When MoSn (space group P213) is calculated with DFT (PBEsol), the volume is 18.2 Å³ per atom.

When Pd2SrAs2 (space group #139) ((001) plane strained biaxially by +2%) is calculated with DFT (PBEsol), the volume is 19.9 Å³ per atom.

When CuAu-ordered InGaSb2 (space group P-4m2) (-1% biaxial strain in the (001) plane) is calculated with PET-OMAD-S+D3(BJ) (machine-learned potential), the volume is 30.1 Å³ per atom.

We ran DFT (PBEsol) on HfZrSe4 (space group Cmmm) and found that its volume is 25.6 Å³ per atom.

We ran MACE-MPA-0 (machine-learned potential) on Al5Rh (space group #38) and found that its volume is 15.0 Å³ per atom.

When rutile titanium dioxide (space group #136) (uniaxial strain ∥ [110]: +1.5%) is calculated with GFN1-xTB (tight binding), the volume is 9.4 Å³ per atom. When unstrained TiO2 (P42/mnm) is measured, the volume is 10.40 Å³/atom (diffraction).

When zincblende aluminum nitride is calculated with PET-MAD-S 1.6+D3(BJ) (machine-learned potential), the volume is 10.3 Å³ per atom. Measurements on AlN (P63mc) find a volume of 10.43 Å³/atom (diffraction).

We ran DFT-LDA on H4NF (space group P63mc) (-1% biaxial strain in the (0001) plane) and found that its volume is 9.5 Å³ per atom. In experiments on unstrained H4NF (P63mc), the volume is 10.17 Å³/atom (diffraction).

When Sn2GeSi4 (space group #160) ((0001) plane strained biaxially by +0.5%) is calculated with SevenNet-0 (machine-learned potential), the volume is 24.5 Å³ per atom.

When Pd3CoSi4 (space group #6) is calculated with PET-MAD-S 1.6 (machine-learned potential), the volume is 13.9 Å³ per atom.

When Ni5Pt4Fe2Co (space group #25) is calculated with MACE-MPA-0 (machine-learned potential), the volume is 12.9 Å³ per atom.

When Bi3V3N8 (space group Pm) is calculated with PET-OMAD-S (machine-learned potential), the volume is 16.2 Å³ per atom.